Calculated properties

formula, space group, system, theory, mean atomic volume [Å3/atom], experiment
cubic YRhPtZn, F-43m, -, OFR2, 16.7, -
cubic MnFe₂Si, Fm-3m, uniaxial strain ε = -1.5% along [001], MS0, 10.6, unstrained MnFe2Si (Fm-3m): volume 10.92 Å³/atom (diffraction)
tetragonal ScAl₅N₆, P-4m2, "biaxial ε_∥ = -0.8%, (110) plane", r2SCAN, 11.0, -
tetragonal BaCa₄Mg, P4/mmm, -, MACE-MPA-0 (machine-learned potential), 41.7, -
tetragonal Ag₂ZnPbS₄, I-4, -, r2SCAN, 23.7, -
orthorhombic Na₅LiTePo₂, Imm2, -, PET-MAD-S 1.6 (machine-learned potential), 32.0, -
orthorhombic SnSi₃O₈, Cmmm, -, PBEsol, 8.9, -
BaZnInGa2, Imm2, -, vdW-DF-cx, 23.7, -
Ca3SnF2, Cmcm, -0.8% biaxial strain in the (001) plane, WC, 22.2, -
monoclinic NbNS, P2₁/c, -, LDA, 13.3, -
monoclinic MgCd₂Zn₄O₇, Cm, "biaxial ε_∥ = +1%, (001) plane", HSE06, 10.8, -
tetragonal ZrW₂Si₂, P4/mbm, -, HSE06, 15.5, -
tetragonal Mg₃HgO₄, P4/nmm, -, PBEsol, 11.1, -
orthorhombic NbPt₂, Immm, uniaxial strain ε = +3% along [010], rMS-RPBEl, 15.7, unstrained NbPt2 (Immm): volume 15.60 Å³/atom (diffraction)
trigonal InGa₂PAs₂, P3m1, -, LDA, 23.1, -
tetragonal VW₃, P4/mmm, -, PBEsol, 15.0, -
D019 Mg₃Y, P6₃/mmc, -, rev-vdW-DF2, 25.2, -
monoclinic Na₂Ag₂ThS₄, C2/m, -, PET-OMat-S (machine-learned potential), 23.6, -
rhombohedral Mg₂Hg₂Se₃Te, R3m, "biaxial ε_∥ = -2%, (11-20) plane", r2SCAN, 29.0, -
Sr2HgI4, R-3m, -, LDA, 39.9, -
CsVS2, C2/c, -, PBEsol, 28.9, -
BaCrNiAs2, I-4m2, +2.4% biaxial strain in the (100) plane, PBEsol, 20.5, -
trigonal PbHg₂SeTe₂, P3m1, -, vdW-DF2, 33.3, -
hexagonal WSi₂, P6₂22, uniaxial strain ε = -0.5% along [1-100], r²SCAN+rVV10+SOC, 13.2, unstrained WSi2 (I4/mmm): volume 13.48 Å³/atom (diffraction)